DFT results

| Compound | Space group | Case | experimental value | Method | Remark | Volume [Å³/atom] |
|---|---|---|---|---|---|---|
| HgZn4S5 | I-4 | +0.8% isotropic strain within the (001) plane | - | DFT-r2SCAN | - | 21 |
| TiWAl | Cmcm | - | - | PET-OMat-S (machine-learned potential) | - | 16 |
| WPdPt | Cmcm | +2.4% isotropic strain within the (100) plane | - | PET-MAD-S 1.6 (machine-learned potential) | - | 16 |
| LiRh | P-6m2 | - | - | DFT-PBEsol | - | 13 |
| Cd2Zn3S2Se3 | R3m | -2% isotropic strain within the (11-20) plane | - | DFT-HSE06 | - | 24 |
| Li4AgAu3S4 | C2/m | - | - | DFT-r2SCAN | - | 19 |
| alpha-Zr2N2S | - | - | volume = 14.43 Å³/atom (diffraction) | DFT-r2SCAN | doubtful: two programs disagree under PBEsol | 15 |
| Hf2MoPt | P4/mmm | - | - | TM | - | 18 |
| TiV2 | Fd-3m | - | - | DFT-HSE06 | - | 15 |
| tau-MnAl | P4/mmm | +0.5% strain applied along the [100] axis | - | DFT-HSE06 | doubtful | 15 |
| BaAu2Sn2 | P2_1/m | - | BaAu2Sn2 (P4/nmm): volume = 25.76 Å³/atom (273 K, diffraction) | HSE03+SOC | - | 26 |
| NaGaGeSe4 | I-4 | - | - | B3LYP | - | 30 |
| Al3GaN4 | Cm | - | - | DFT-PBEsol | - | 11 |
| LiGaGe | F-43m | - | LiGaGe (P63mc): volume = 17.07 Å³/atom (diffraction) | optB88-vdW | - | 19 |
| ScNbW4 | F-43m | - | - | DFT-r2SCAN | - | 18 |
| WAl | Fd-3m | - | - | DFT-PBEsol | - | 15 |